## TiAlO3 (R3c)
SCAN results
density of states N(E) averaged over approximately EF ± 0.4 eV: 0.474 states/eV per atom
spin polarisation of the electronic states near the Fermi level: 99.78 %
largest on-site spin moment: 0.900 μB

## In4P2AsSb (R3m)
r²SCAN results
a-axis lattice constant: 4.323 Å
lattice parameter c: 42.52 Å

## NiAs-type palladium monotelluride, point defect Au_Pd, substitution level 1/16
WC results
remark: doubtful: it includes the strain energy of another functional's geometry
energy of substitution: 0.97 eV

## rhombohedral antimony selenide, two-dimensional structure, 3-layer-thick film
PBE+D3(BJ) results
mean distance to the closest neighbouring atom: 2.835 Å
thickness d from the bottommost to the topmost atom: 25.63 Å
average spacing between neighboring layers: 9.383 Å

## β-gallium(II) sulfide, two-dimensional structure, 1-layer
PBE+D3(BJ) results
cleaving energy: 0.29 J/m2

## GaTlSeTe (R3m)
r2SCAN+D3(BJ) results
calculated VBM–CBM gap: 0.28 eV

## MoO3-II (P21/m), sheet, 1 layer
GGA-PBEsol results
IP: 8.45 eV
measured: MoO3 (Pnma): ionisation energy = 9.5 eV

## ZnCd3Te4 (Pm-3m)
PBE+D3(BJ) results
remark: doubtful: it includes the strain energy of another functional's geometry
E_form: -0.22 eV per atom

## SnGe5 (P3m1), neutral Sn vacancy, 24-atom cell, Ge-rich
MACE-MPA-0 (machine-learned potential) results
formation energy: 1.52 eV

## tantalum diselenide (TaSe2) (P63/mmc), two-dimensional structure, 4-layer-thick film
LDA results
density of states N(E) averaged over approximately EF ± 0.2 eV: 0.781 states/eV per atom

## VGaSr2O6 (Fm-3m), neutral point defect v_V, 40-atom supercell
GGA-PBE results
remark: doubtful: the moment doesn't fit the electron count, so bands are partly filled on this k-mesh
net spin magnetic moment per cell: 4.333 μB
largest on-site spin moment: 0.398 μB

## Ta2ScLaO8 (I-4)
GGA-PBEsol results
hole effective mass mh* harmonically averaged over directions: 1.730 m₀

## SbGaSe2Te (R3m)
PET-MAD-S 1.6 (machine-learned potential) results
remark: doubtful: it includes the strain energy of another functional's geometry
E_form: -0.32 eV per atom

## aluminum nitride (AlN), (10-10)-oriented film, about 14 Å thick, with indium in place of the outermost aluminum
GGA-PBE results
electron affinity: 3.95 eV

## MoGeSi (001) surface (Cmcm), d_slab = 7.0 Å
GGA-PBE results
E_surf: 1.83 J/m2

## Mo2S3Te (P3m1), neutral S vacancy (site 3 of 3), 24-atom cell, from the pure elements
rev-vdW-DF2 results
formation energy: 3.49 eV

## Bi3SbTe6, neutral point defect V_Te (site 4 of 6) in a sheet, 20-atom supercell
GGA-PBE results
electron affinity: 4.37 eV

## TiGe2O6 (C222)
GGA-PBEsol results
mean atomic volume: 17.7 Å^3/atom

## ReCsN2F2 (C2/c)
GGA-PBEsol results
a-axis lattice constant: 9.227 Å
lattice constant b: 7.949 Å
lattice parameter c: 6.494 Å
calculated density: 5.726 g cm⁻³
mean distance to the closest neighbouring atom: 2.006 Å
lattice parameter β (conventional cell): 110.3 degrees

## Al2CS (R3m), neutral Al vacancy (3-fold site), under -2% of biaxial strain in the (0001) plane (on the ordered crystal's own axes), 28-atom cell
GGA-PBE results
net spin magnetic moment per cell: 1 μB
largest on-site spin moment: 0.176 μB

## Ga2SeS (P-3m1), sheet, 1 layer
LDA results
remark: doubtful
IP: 6.15 eV

## NiCoSi2 (010) surface (Pmc21), d_slab = 11.7 Å
LDA results
remark: doubtful: it includes the strain energy of another functional's geometry
E_surf: 3.40 J/m2

## SnVS4 (P2/m), two-dimensional structure, 1-layer
LDA results
magnetic moment per atom: 0.11 μB/atom

## Mg2InAl3O8 (Cm)
GGA-PBE results
mean atomic volume: 10.7 Å^3/atom

## Fe2LaP2 (101) surface (I4/mmm), d_slab = 10.7 Å
GGA-PBE results
remark: doubtful
E_surf: 1.64 J/m2

## InAlSc4N6 (Cmmm)
PBE+rVV10L results
remark: doubtful: the cell and its end members may not have kept one structure
Sc2InN3–Sc2AlN3 mixing energy (I4/mmm endmembers as reference): 21.00 meV per atom

## 2H-molybdenum diselenide (P63/mmc), point defect In_Mo, substitution level 1/8
LDA results
remark: doubtful: it includes the strain energy of another functional's geometry
energy of substitution: 4.73 eV

## Al2Ni3 (P4/mmm), point defect Cu_Ni (next to 4 Al and 10 Ni), substitution level 1/24
MACE-MPA-0 (machine-learned potential) results
energy of substitution: 0.34 eV

## LiBGeO4 (100) surface (I-4), d_slab = 6.8 Å
GGA-PBE results
E_surf: 1.40 J/m2

## alpha-tin (Fd-3m)
WC results
mean atomic volume: 34.7 Å^3/atom
measured: volume = 34.19 Å³/atom (diffraction)

## W4Nb (110) surface (I4/mmm), d_slab = 4.5 Å
GGA-PBEsol results
E_vac − EF: 4.60 eV

## Mg3Li2As2Se (P4/mmm), point defect Bi_Se, substitution level 1/4
PET-OMAD-S (machine-learned potential) results
energy of substitution: 3.28 eV